Simulation summary

| Crystal | Space group | System | Method | Result | observed |
|---|---|---|---|---|---|
| pyrite-type MnSe₂ | - | on the r2SCAN structure | LC-ωPBE | theoretical Eg^dir 6.62 eV | - |
| orthorhombic YF3 | Pnma | - | HSE06+D3 | theoretical Eg 10.33 eV | - |
| beta-MnB | - | - | vdW-DF2 | net spin moment 0.94 μB/atom | saturation moment per atom = 0.96 μB (0 K) |
| YbPO₄ | I4₁/amd, tetragonal | - | GGA-PBEsol | a 6.834 Å; c-axis length 5.984 Å | a = 6.816, c = 5.966 Å (tetragonal) |
| DyFeO₃ orthoferrite | - | - | revPBE | a 5.684 Å; unit-cell edge length b 7.714 Å; c-axis length 5.322 Å | a = 5.596, b = 7.629, c = 5.301 Å (293 K, diffraction, on the paper's own axes) |
| Ca2MgSi2O7 | P-421m | - | revPBE | mean atomic volume 13.5 Å³/atom | volume = 12.81 Å³/atom (300 K, diffraction) |
| MgB₄ | Pnma, orthorhombic | - | SCAN | mean atomic volume 8.8 Å³/atom | volume = 9.04 Å³/atom (diffraction) |
| tetragonal BiOBr | P4/nmm | - | vdW-DF-cx | a 3.926 Å; c-axis length 8.083 Å | a = 3.916, c = 8.077 Å (diffraction) |